Al₆P₅As [C222, orthorhombic]
functional: M11-L
theoretical Eg (direct): 2.435 eV

Ca2SnGeP4 [I-4]
functional: PBEsol
theoretical Eg (direct): 1.378 eV

B₂BrI₅ [Pm, monoclinic], at 6 GPa
functional: HSE06+D3
theoretical Eg (direct): 2.837 eV

KAuTe2 [P4/mbm], on the lattice of KAuSe2
functional: HSE06
theoretical Eg (direct): 1.486 eV

MgZnO₂ [I4₁/amd, tetragonal], -0.75% biaxial strain in the (001) plane
functional: GW (G0W0 from r2SCAN)
theoretical Eg (direct): 5.240 eV
experiment: MgZnO2 (alloy, P63mc): band gap 4.5 eV (film)

Zn₂GeSiN₄ [I4̄, tetragonal]
functional: HSE06
theoretical Eg (direct): 4.032 eV

AgCuIn₂Te₄ [I4̄2m, tetragonal], -2% biaxial strain in the (001) plane
functional: HSE06
theoretical Eg (direct): 0.770 eV
energy difference ΔE with respect to the unstrained lattice: 4.387 meV atom⁻¹
average in-plane stress (tensile positive): -1.108 GPa

Hf₂N₂Te [Immm, orthorhombic]
functional: HSE06
theoretical Eg (direct): 1.589 eV

LiAgHgSiSe3Te [P1]
functional: GW (G0W0 from HSE06)
theoretical Eg (direct): 1.809 eV

KTlCu₄Nb₂S₈ [Pm, monoclinic], -1% biaxial strain in the (100) plane
functional: DD-RSH-CAM+SOC
theoretical Eg (direct): 3.026 eV

GaAl3As2PSb [Pm], +0.5% biaxial strain in the (001) plane
functional: M11
theoretical Eg (direct): 4.979 eV

Zn3CdBi2P2N8 [P1], on the lattice of Zn3CdIn2P2N8
functional: HISS
theoretical Eg (direct): 2.929 eV

SrLaAuSTe₂ [Cmcm, orthorhombic], +1.6% biaxial strain in the (001) plane
functional: HSE06
theoretical Eg (direct): 1.427 eV

wurtzite magnesium selenide
functional: GW (G0W0 from r2SCAN)
theoretical Eg (direct): 4.513 eV
experiment: MgSe (zinc blende, F-43m): band gap 4.05 eV (300 K)

YAgS₂ [P3̄m1, trigonal], on the lattice of YAgSe2
functional: DD-r2SCANH
theoretical Eg (direct): 3.441 eV

AlInGa₂As₃Sb [Amm2, orthorhombic]
functional: HISS+SOC
theoretical Eg (direct): 0.593 eV

K₂ThCu₂S₄ [C2/m, monoclinic], +1.5% biaxial strain in the (100) plane
functional: HSE06
theoretical Eg (direct): 2.091 eV
experiment: unstrained K2ThCu2S4 (C2/m): band gap 2.17 eV (optical measurement)

Ga₄TeSe₂S [Pm, monoclinic]
functional: r2SCAN+D3(BJ)
theoretical Eg (direct): 1.244 eV

GaAl₅P₅As [Cm, monoclinic]
functional: r²SCAN
theoretical Eg (direct): 2.167 eV

CdMg6S7 [R3m]
functional: PBEsol
theoretical Eg (direct): 2.277 eV

HfTiGe2O8 [I-4], at 8 GPa
functional: TPSSh
theoretical Eg (direct): 3.825 eV

PbZn3Se2Te2 [R3m]
functional: HSE06
theoretical Eg (direct): 1.489 eV
directionally averaged hole effective mass (harmonic mean): 0.408 mₑ

MgTlBiCl₆ [P312, trigonal]
functional: HSE06
theoretical Eg (direct): 4.586 eV

Ba₄BiTaO₈ [Cmmm, orthorhombic]
functional: r2SCANh
theoretical Eg (direct): 3.246 eV